{"compound": "cubic BaTiO3", "system": "(001)-plane biaxial strain: +0.8%", "method": "PBE", "volume [Å³/atom]": 13, "expt.": "unstrained BaTiO3 (Pm-3m): volume 12.86 Å³/atom (diffraction)"}
{"compound": "Nb6C5N", "space_group": "C2/m, #12", "method": "r²SCAN", "volume [Å³/atom]": 11}
{"compound": "Ta7TiC8", "space_group": "Pmmm, #47", "method": "PBE", "volume [Å³/atom]": 11}
{"compound": "SrPtSb", "space_group": "P-6m2", "method": "PBE", "volume [Å³/atom]": 28}
{"compound": "SnGe4S2Se3", "space_group": "R3m", "system": "+1% biaxial strain in the (10-10) plane", "method": "PBE", "volume [Å³/atom]": 24}
{"compound": "AuCu3-type ThSn3", "system": "(001)-plane biaxial strain: -1%", "method": "r²SCAN", "volume [Å³/atom]": 27, "expt.": "unstrained ThSn3 (Pm-3m): volume 26.31 Å³/atom (diffraction)"}
{"compound": "Al2AsP", "space_group": "P-4m2", "method": "r²SCAN", "volume [Å³/atom]": 22}
{"compound": "CaGe2", "space_group": "P-3m1, #164", "method": "PBEsol", "volume [Å³/atom]": 23}
{"compound": "HfSn3O6", "space_group": "P4/mmm, #123", "method": "revTPSS", "volume [Å³/atom]": 14}
{"compound": "ordered Sn0.5Si0.5O2", "space_group": "F-43m, #216", "method": "PBE+D3", "volume [Å³/atom]": 23}
{"compound": "FePt3", "space_group": "P4/mmm, #123", "system": "at a pressure of 6 GPa", "method": "PBEsol", "volume [Å³/atom]": 14, "expt.": "FePt3 (Pm-3m) at ambient pressure: volume 14.42 Å³/atom (diffraction)"}
{"compound": "GeSi2N4", "space_group": "Imma", "system": "+2.4% uniaxial strain along [100]", "method": "PBEsol", "volume [Å³/atom]": 9}